formula; space group; system; theory; mean atomic volume [A^3/atom]; measured
Ti3NbN4; P4/mmm; -; DFT (PBE); 9.9; -
cubic KNbO3; -; +3% biaxial strain parallel to (001); PET-MAD-S 1.6+D3(BJ) (machine-learned potential); 13.3; unstrained KNbO3 (P4mm): volume = 12.98 Å³/atom (diffraction)
LiNbO3-type ZnGeO3; -; -1% biaxial strain parallel to (0001); DFT (PBEsol); 9.5; -
Al; -; -; DFT (PBEsol); 16.2; volume = 16.60 Å³/atom (diffraction)
beta-AlF3; -; -; PET-MAD-S 1.6 (machine-learned potential); 12.2; volume = 12.36 Å³/atom (diffraction)
Y2CdSe4; P-6m2; at 1.5 GPa; DFT (PBEsol); 31.1; -
monoclinic HfO2; P21/c; +3% biaxial strain in the (100) plane; DFT (PBE); 12.3; unstrained HfO2 (P21/c): volume = 11.53 Å³/atom (diffraction)
Ba2HfNbO6; P4/mmm; -; DFT (PBE); 14.5; -
HgZnSn2O6; R3; +2.4% biaxial strain parallel to (0001); optB88-vdW; 13.3; -
BaAlGe; P-6m2; -; PET-MAD-S 1.6 (machine-learned potential); 28.3; -
Ga3N2P; Amm2; -; r2SCAN+D3(BJ); 14.0; -
normal spinel Mg2SnO4; -; -; vdW-DF-C09; 11.6; -
HfPtS4; P2/m; +0.75% biaxial strain in the (100) plane; SevenNet-0+D3(BJ) (machine-learned potential); 19.0; -
WMoO6; P21; -3% uniaxial strain along [010]; DFT (PBEsol); 13.6; -
BaAl4Si3; P4/mmm; -; DFT (PBE); 21.8; -
tetragonal BaTiO3; P4mm; +2% biaxial strain parallel to (001); DFT (PBE); 13.6; unstrained BaTiO3 (P4mm): volume = 12.81 Å³/atom (298 K, diffraction)
TiTaMo6; P4/mmm; at 3 GPa; EAM (force field); 15.8; -
Sn2GeSi; P-4m2; -1% biaxial strain in the (001) plane; r2SCAN+rVV10; 27.5; -
CdHgZn3S5; R3m; -; DFT-LDA; 20.9; -
Sn2AsBr; Amm2; under 0.5 GPa pressure; rVV10; 28.7; -
PtS2; P-3m1; -; PBE+D3(BJ); 17.3; volume = 18.26 Å³/atom (diffraction)
GeSb2SeTe3; Cm; -1% biaxial strain parallel to (010); DFT-LDA; 28.0; -
As4Sb2STe8; C2/m; -; r2SCAN+rVV10; 28.9; -
Cr3MnSi4; R3; -; DFT (PBEsol); 11.7; -